Simulation summary

TeO2 (P212121) / r2SCAN+D4 / scattering efficiency of the strongest Raman line above 50 cm⁻¹: 814.8 10⁻⁹ per cm and steradian / scattering efficiency of all the Raman lines above 50 cm⁻¹, longitudinal ones aside: 2990.1 10⁻⁹ per cm and steradian / share of the strongest Raman line in the spectrum's area: 27 % / highest vibration at Γ, without the longitudinal shift: 814 cm⁻¹; vs expt.: TeO2 (P43212): highest zone-centre phonon 786 cm⁻¹ (single crystal, 85 K, Raman scattering)
BaCaPCl (R3m) / r2SCAN meta-GGA / volume: 30 Å³/atom